DFT results

## MnRhAs [P-62m]
r2SCAN+rVV10 results
bulk modulus K: 153 GPa
measured: bulk modulus = 117.2 GPa (high-pressure X-ray diffraction)

## Li$_{3}$K$_{4}$As$_{7}$Te$_{7}$O$_{42}$ [P3]
r2SCAN+rVV10 results
bulk modulus K: 55 GPa

## Mn3NiPd2As3 [Amm2]
r2SCAN results
bulk modulus K: 117 GPa

## PdBeF$_{6}$ [P1]
r2SCAN+rVV10 results
bulk modulus K: 41 GPa

## hexagonal lanthanum(III) oxide [P$\bar{3}$m1]
r2SCAN results
bulk modulus K: 122 GPa
measured: bulk modulus = 113 GPa (A-type hexagonal)

## TlF (thallous fluoride) [Pbcm]
r2SCAN+rVV10 results
bulk modulus K: 23 GPa
measured: bulk modulus = 19.1 GPa

## TlC$_{4}$Cl [P1]
r2SCAN+rVV10 results
bulk modulus K: 66 GPa

## Nb$_{3}$Mg$_{2}$B$_{4}$O$_{3}$ [P$\bar{3}$m1]
PBE results
bulk modulus K: 209 GPa

## CoLaSi [I4$_{1}$md]
PBE results
bulk modulus K: 96 GPa

## NaB2F7 [P1]
r2SCAN results
bulk modulus K: 11 GPa

## CsLuS2 [R-3m]
r2SCAN+rVV10 results
bulk modulus K: 50 GPa

## Li3YBi2 [P-3m1]
r2SCAN results
bulk modulus K: 42 GPa

## Tl2MnCr2O6 [Pnma]
r2SCAN+rVV10 results
bulk modulus K: 109 GPa

## Eu2GaSi3 [P-3m1]
r2SCAN results
bulk modulus K: 63 GPa

## Eu$_{2}$IBrF$_{2}$ [P4mm]
r2SCAN+rVV10 results
bulk modulus K: 37 GPa

## AlZr$_{3}$C$_{2}$ MAX phase
r2SCAN results
bulk modulus K: 150 GPa

## Tb2TiB6 [P6/mmm]
PBE results
bulk modulus K: 187 GPa

## ReLu$_{2}$O$_{5}$ [I4/m]
r2SCAN results
bulk modulus K: 175 GPa

## Mn3Al2Si3O12 [Ia-3d]
r2SCAN+U results
bulk modulus K: 179 GPa
measured: bulk modulus = 178.8 GPa (Brillouin scattering)

## Rb$_{2}$MgTe$_{2}$O$_{6}$ [R$\bar{3}$m]
r2SCAN+rVV10 results
bulk modulus K: 55 GPa

## AgReO$_{4}$ (silver(I) perrhenate) [I4$_{1}$/a]
r2SCAN results
bulk modulus K: 48 GPa
measured: bulk modulus = 31 GPa

## ScZnRbF$_{6}$ [Pmma]
r2SCAN results
bulk modulus K: 87 GPa

## In$_{4}$Se$_{3}$ (tetraindium triselenide) [Pnnm]
r2SCAN+rVV10 results
bulk modulus K: 34 GPa

## PbTl$_{3}$XeF$_{5}$ [P4/nmm]
r2SCAN+rVV10 results
bulk modulus K: 16 GPa

## CuSc$_{2}$Si$_{2}$ [C2/m]
r2SCAN results
bulk modulus K: 115 GPa

## Au$_{5}$MgPr$_{3}$ [P6$_{3}$/mcm]
r2SCAN results
bulk modulus K: 80 GPa

## Tb$_{2}$Ba$_{3}$O$_{5}$Cl$_{2}$ [I4/mmm]
r2SCAN+rVV10 results
bulk modulus K: 78 GPa

## anticotunnite lithium sulphide
PBE results
bulk modulus K: 40 GPa
measured: bulk modulus = 137 GPa (anti-PbCl2 type)

## RbLaO2 [R-3m]
r2SCAN results
bulk modulus K: 71 GPa

## UO$_{2}$Br [Cmcm]
r2SCAN+rVV10 results
bulk modulus K: 51 GPa

## ThCr2Si2-type Ru$_{2}$BaAs$_{2}$ [I4/mmm]
r2SCAN+rVV10 results
bulk modulus K: 89 GPa

## NaNbV2O8 [P21/m]
r2SCAN+rVV10 results
bulk modulus K: 57 GPa